First-principles data

When Ge7C (Cm) is calculated with GFN1-xTB (tight binding), the mean atomic volume is 21 A^3/atom.
We ran BLYP on SbAlO2S (P4mm) and found that its mean atomic volume is 16 A^3/atom.
When Ra4AsP3H4 (R3m) is calculated with PBEsol, the mean atomic volume is 26 A^3/atom.
We ran LDA on RuGe (Pm-3m) and found that its mean atomic volume is 13 A^3/atom.
We ran r²SCAN on MgLaSn (P4/nmm) and found that its mean atomic volume is 28 A^3/atom.
When Ti3NbIn2 (P4/mmm) (at 10 GPa) is calculated with PET-OMat-S (machine-learned potential), the mean atomic volume is 17 A^3/atom.
We ran PET-OMAD-S+D3(BJ) (machine-learned potential) on HfNBr (Pmmn) and found that its mean atomic volume is 20 A^3/atom. Measurements on it find a volume of 21.12 Å³/atom (diffraction).
We ran SevenNet-0 (machine-learned potential) on ordered In1.5Al0.5Se3 (R3) and found that its mean atomic volume is 25 A^3/atom.
We ran r²SCAN+rVV10 on LuHBr2 (P63/mmc) and found that its mean atomic volume is 21 A^3/atom.
We ran r²SCAN+SOC on BaCaBeSb2 (Cmc21) (at 2 GPa) and found that its mean atomic volume is 29 A^3/atom.
We ran PBEsol on MgCd2ZnSO3 (Pm) (-0.8% uniaxial strain along [010]) and found that its mean atomic volume is 16 A^3/atom.
We ran PET-MAD-S 1.6 (machine-learned potential) on ordered Hf0.2Zr0.8 (Immm) (-1% biaxial strain in the (010) plane) and found that its mean atomic volume is 23 A^3/atom.
We ran MACE-MPA-0 (machine-learned potential) on Ba2LaTaO6 (C2/m) and found that its mean atomic volume is 17 A^3/atom.
When PbWS4 (P1) is calculated with BEEF-vdW, the mean atomic volume is 25 A^3/atom.
When Ag2ZnBr4 (I-4) is calculated with PBEsol, the mean atomic volume is 28 A^3/atom.
When TaCuAl4 (P4/mmm) is calculated with r²SCAN+SOC, the mean atomic volume is 18 A^3/atom.
When SrNb2O6 (C2/m) is calculated with PBEsol, the mean atomic volume is 15 A^3/atom. Experimentally, SrNb2O6 (P21/c) has a volume of 13.18 Å³/atom (diffraction).
We ran r²SCAN on Co2GeS4 (I-42m) and found that its mean atomic volume is 20 A^3/atom.
When Ta2NbC2N (Cm) is calculated with HISS, the mean atomic volume is 11 A^3/atom.
We ran PBEsol on LiGaSSe (I212121) (-2% biaxial strain in the (010) plane) and found that its mean atomic volume is 21 A^3/atom.
When ScRhNiLi (F-43m) is calculated with PET-OMat-S (machine-learned potential), the mean atomic volume is 14 A^3/atom.
When Ta2CuAl (I4/mmm) is calculated with PBEsol, the mean atomic volume is 15 A^3/atom.
We ran HSE06+D3(BJ) on SnPtS2Se2 (C2/m) and found that its mean atomic volume is 22 A^3/atom.
We ran r²SCAN on La3In2 (I4/mmm) (remark: doubtful: it relaxed to a cell whose proportions differ from the given one's by over 8%) and found that its mean atomic volume is 32 A^3/atom.